Computed values

At the PBE+D3(BJ) level, a sheet of MoAsF (space group R3m) (2 layers) (remark: doubtful) shows an ionization energy of 5.73 eV.

According to rev-vdW-DF2, a Cl_Te center (site 1 of 8) in trigonal Ti2WMoTe8 (space group P3m1) (1 out of 24) has a D(E) averaged from about 0.4 eV below to about 0.4 eV above EF of 0.463 states/eV per atom.

At the r²SCAN level, a Pb_Sb center in rhombohedral Bi5Sb3 (space group R3m) (1 out of 12) (remark: doubtful) shows an energy of substitution of 0.28 eV.

At the r²SCAN level, a (10-10)-oriented film of ZrS (thickness t ≈ 12 Å) shows a vacuum work function of 3.73 eV.

At the GGA-PBEsol level, the (11-20) surface of theta-TaN (space group P-6m2) (7.3 Å film) shows a vacuum work function of 4.49 eV. Measurements on TaN (phase not stated) find a work function of 4.3 eV (film, approximate, gate metal).

At the GGA-PBE level, tetragonal MoWO6 (space group P4mm) shows a volume per atom of 14.4 Å^3/atom.

According to r2SCAN+rVV10, a neutral V_Mo center (site 3 of 3) in monoclinic WMo3S3Te5 (space group Cm) (24-atom simulation cell) has an average outward relaxation of the first-neighbor shell around the defect of -0.142 Å and a largest host-atom relaxation distance of 1.931 Å.

According to GGA-PBEsol, a (11-20)-oriented surface of trigonal SrMg2Bi2 (space group P-3m1) (9.6 Å thick) has a mean nearest-neighbour distance of 2.981 Å, an extent of the slab's atomic coordinates along the surface normal of 7.549 Å and a minimum interatomic distance of 2.877 Å.

At the GGA-PBEsol level, a (001)-oriented surface of cubic SiS2 (space group Pa-3) (8.5 Å thick) (remark: doubtful: the cells may differ in a second way, such as a distortion that only some of them made, so their differences needn't come from the stated change) shows a theoretical smallest direct gap of 1.375 eV.

According to DFT-LDA, the (11-20) surface of CaSiGe (space group R3m) (5.8 Å film) has a vacuum work function of 3.80 eV.

At the PET-MAD-S 1.6 (machine-learned potential) level, orthorhombic CaAu2Si2 (space group Fmmm) shows a volume per atom of 19.0 Å^3/atom. As measured, CaAu2Si2 (I4/mmm) has a volume of 18.70 Å³/atom (diffraction).

At the EAM (force field) level, a (110)-oriented surface of γ-TiCu (4.4 Å thick) shows a surface energy σ of 1.53 J/m2.

At the PBE+D3(BJ) level, monoclinic HfZrS4 (space group C2/m) shows a cell parameter a of 13.07 Å, a lattice parameter b of 3.617 Å, a c lattice constant of 6.262 Å, a density of 5.087 g/cm³, a mean nearest-neighbour distance of 2.539 Å and an angle β between the conventional lattice vectors a and c of 118.6 °.

At the GGA-PBE level, a (111)-oriented surface of antifluorite Rb2Se (space group Fm-3m) (9.2 Å thick) shows an electron affinity (EA) of 1.33 eV.

According to vdW-DF-cx, monoclinic HfZrWN3 (space group C2) has a volume per atom of 11.2 Å^3/atom.

At the DFT-LDA level, a neutral V_Zr center (site 2 of 2) in tetragonal HfZr3O8 (space group P-42m) (24-site supercell, all Δμ = 0 relative to the elemental phases) (remark: doubtful: it includes the strain energy of another functional's geometry) shows an E_form of 17.59 eV.

According to GGA-PBEsol, a (100)-oriented surface of orthorhombic PtPdSi2 (space group Pmn21) (5.3 Å thick) has a vacuum work function of 4.77 eV.

According to r²SCAN, a neutral V_Al center in rhombohedral InAlAsSb (space group R3m) (28-atom simulation cell) has a D(E) averaged from about 0.4 eV below to about 0.4 eV above EF of 0.361 states/eV per atom.

According to DFT-LDA, the (11-20) surface of NaBiS2 (space group R-3m) (8.0 Å film) has a surface energy σ of 0.59 J/m2.

At the GGA-PBE level, a (110) film of MgTiAgTl (about 10 Å thick) shows a theoretical Eg of 0.00 eV.

According to GGA-PBEsol, Ni3PdSi4 (space group Pm) has a D(E) averaged from about 0.4 eV below to about 0.4 eV above EF of 0.282 states/eV per atom.

According to CHGNet 0.3.0 (machine-learned potential), a (111)-oriented surface of L12 PdNi3 (4.2 Å thick) has a surface energy σ of 1.47 J/m2.

According to GGA-PBE, rhombohedral Sr2NF (space group R-3m) has a Hill shear modulus of 32.01 GPa, an E_Hill of 80.19 GPa, a C11 of 117.6 GPa, a C12 of 32.25 GPa and a C13 of 27.37 GPa.

According to GGA-PBE, a neutral v_Ta center in C15 TaV2 (space group Fd-3m) (24-atom supercell, Ta-rich conditions) has an E_form of 5.39 eV.